Task: estimate the MACE-MPA-0 (machine-learned potential) result for ordered Cu₂P₀.₅As₀.₅ (space group #99).
Answer: elastic constant C44 16.00 GPa

Q: What does PET-OMat-S (machine-learned potential) give for ScAlP₂ (space group #156)?
A: The elastic constant C44 is 8.83 GPa, the Poisson's ratio (Hill average) is 0.396, the longitudinal speed of sound in a polycrystal is 6.070 km/s, the transverse speed of sound in a polycrystal is 2.519 km/s and the elastic Debye temperature is 296.2 K.

Task: estimate the PET-OMat-S (machine-learned potential) result for HfZrMo4N6 (space group P3m1).
Answer: elastic constant C44 223.6 GPa

Task: estimate the r2SCAN+rVV10 result for B2 CoFe.
Answer: elastic constant C44 148.0 GPa, largest spin moment on one atom 3.040 μB, Poisson's ratio (Hill average) 0.260, longitudinal speed of sound in a polycrystal 6.503 km/s, transverse speed of sound in a polycrystal 3.702 km/s and elastic Debye temperature 545.6 K
As measured, it has an ordered moment of 2.8 μB (for Fe, ordered alloy, approximate, neutron diffraction and magnetization).

Task: estimate the MACE-MPA-0+D3(BJ) (machine-learned potential) result for TiSnS₂Se₂ (space group #156).
Answer: elastic constant C44 5.82 GPa

Q: What does rigid-ion Morse (force field) give for rutile germanium dioxide (space group #136) (at 5 GPa)?
A: The elastic constant C44 is 179.2 GPa.
In experiments on GeO2 (P42/mnm) at ambient pressure, the C44 is 161.5 GPa (single crystal, ultrasonics).

Q: What does PET-OMat-S (machine-learned potential) give for ordered NaAgSe₀.₅Te₀.₅ (space group #99)?
A: The elastic constant C44 is 13.71 GPa, the Poisson's ratio (Hill average) is 0.312, the longitudinal speed of sound in a polycrystal is 3.087 km/s, the transverse speed of sound in a polycrystal is 1.615 km/s and the elastic Debye temperature is 185.6 K.

Q: What does DFT-PBEsol give for CsCl-type CdAg?
A: The elastic constant C44 is 58.65 GPa and the Poisson's ratio (Hill average) is 0.400.

Task: estimate the PET-MAD-S 1.6+D3(BJ) (machine-learned potential) result for InGa2Sb3 (space group P3m1).
Answer: elastic constant C44 20.79 GPa, Poisson's ratio (Hill average) 0.270, Vickers hardness (empirical estimate) 3.934 GPa, longitudinal speed of sound in a polycrystal 3.827 km/s, transverse speed of sound in a polycrystal 2.149 km/s and elastic Debye temperature 228.2 K

Task: estimate the MACE-MPA-0 (machine-learned potential) result for Li₂CSe₃ (space group #193) (remark: doubtful: it relaxed to a cell whose proportions differ from the given one's by over 8%).
Answer: elastic constant C44 13.54 GPa, Poisson's ratio (Hill average) 0.293, longitudinal speed of sound in a polycrystal 3.679 km/s, transverse speed of sound in a polycrystal 1.990 km/s and elastic Debye temperature 247.2 K

Task: estimate the DFT-PBE result for CdMnS₂ (space group #164) (remark: not the ground state).
Answer: elastic constant C44 12.35 GPa, largest spin moment on one atom 4.314 μB, Poisson's ratio (Hill average) 0.373, longitudinal speed of sound in a polycrystal 4.575 km/s, transverse speed of sound in a polycrystal 2.055 km/s and elastic Debye temperature 257.2 K

Task: estimate the PET-OMat-S (machine-learned potential) result for HfCrC₂ (space group #123) (remark: not the ground state).
Answer: elastic constant C44 125.6 GPa, Poisson's ratio (Hill average) 0.250, longitudinal speed of sound in a polycrystal 6.553 km/s, transverse speed of sound in a polycrystal 3.785 km/s and elastic Debye temperature 564.6 K

Task: estimate the DFT-PBE result for Ag (silver).
Answer: elastic constant C44 43.75 GPa, Poisson's ratio (Hill average) 0.359, longitudinal speed of sound in a polycrystal 3.617 km/s, transverse speed of sound in a polycrystal 1.696 km/s and elastic Debye temperature 217.6 K
When Ag (Fm-3m) is measured, the C44 is 46 GPa (fcc, single crystal), the Poisson's ratio is 0.367 (isotropic), the longitudinal speed of sound is 3.65 km/s (isotropic), the transverse speed of sound is 1690 m/s (fcc) and the Debye temperature is 225 K (bulk).

Q: What does MACE-MPA-0 (machine-learned potential) give for ordered Mg₀.₂₅Cd₀.₂₅Zn₀.₅S (space group #156)?
A: The elastic constant C44 is 19.27 GPa.

Task: estimate the PET-OMat-S (machine-learned potential) result for PbZnTe2 (space group R-3m).
Answer: elastic constant C44 13.42 GPa, Poisson's ratio (Hill average) 0.395, longitudinal speed of sound in a polycrystal 2.791 km/s, transverse speed of sound in a polycrystal 1.163 km/s and elastic Debye temperature 127.0 K

Task: estimate the DFT-PBE result for SnBeSe₂ (space group #166) (remark: doubtful).
Answer: elastic constant C44 44.11 GPa, Poisson's ratio (Hill average) 0.295, longitudinal speed of sound in a polycrystal 4.504 km/s, transverse speed of sound in a polycrystal 2.428 km/s and elastic Debye temperature 291.0 K